DFT results

MgCdSe2 (space group P-4m2) was studied in MS0, where its volume equals 27.6 Å³ per atom.
Within PBEsol, Pd5AuSn4 (space group Immm) is found to have a volume of 18.8 Å³ per atom.
Within MACE-MPA-0 (machine-learned potential), Ru2FeAl (space group Fm-3m) (-1.6% biaxial strain in the (110) plane) (remark: not the ground state) is found to have a volume of 13.2 Å³ per atom.
Within PET-MAD-S 1.6 (machine-learned potential), B3Al5As3Bi5 (space group R3m) is found to have a volume of 24.4 Å³ per atom.
Within r²SCAN, Ca3HfTiO7 (space group I4mm) (at 16 GPa) is found to have a volume of 11.9 Å³ per atom.
Hf3Pt (space group Pm-3n) was studied in sX-LDA, where its volume equals 18.3 Å³ per atom.
Within WC, AuCd2SnBi (space group P3m1) is found to have a volume of 25.6 Å³ per atom.
CI4 (space group I-42m) was studied in PBEsol+D3(BJ), where its volume equals 31.7 Å³ per atom.
Within PBEsol, KNaCdSnS4 (space group C2) is found to have a volume of 24.2 Å³ per atom.
Within r²SCAN+rVV10, K3InH2F4 (space group C2/m) is found to have a volume of 17.2 Å³ per atom.
ordered Zn0.75Hg0.25Se (space group Fmm2) (Amm2 order) was studied in r²SCAN, where its volume equals 24.3 Å³ per atom.
Fe3CoSi4 (space group R3) (+3.6% biaxial strain in the (0001) plane) was studied in PBEsol, where its volume equals 11.2 Å³ per atom.
Within PET-OMat-S (machine-learned potential), N-Nb2O5 (-2.4% biaxial strain in the (001) plane) is found to have a volume of 14.3 Å³ per atom. As measured, unstrained Nb2O5 (C2/c) has a volume of 11.91 Å³/atom (diffraction).
Within CHGNet 0.3.0 (machine-learned potential), D023 MnPd3 (space group I4/mmm) (+1% biaxial strain in the (100) plane) is found to have a volume of 15.2 Å³ per atom. When unstrained MnPd3 (I4/mmm) is measured, the volume is 14.83 Å³/atom (diffraction).
Within PET-OMAD-S (machine-learned potential), InBi2 (space group P6/mmm) (-0.8% uniaxial strain along [1-100]) is found to have a volume of 29.9 Å³ per atom.
Within PET-OMAD-S (machine-learned potential), YRu (space group Pm-3m) is found to have a volume of 18.9 Å³ per atom.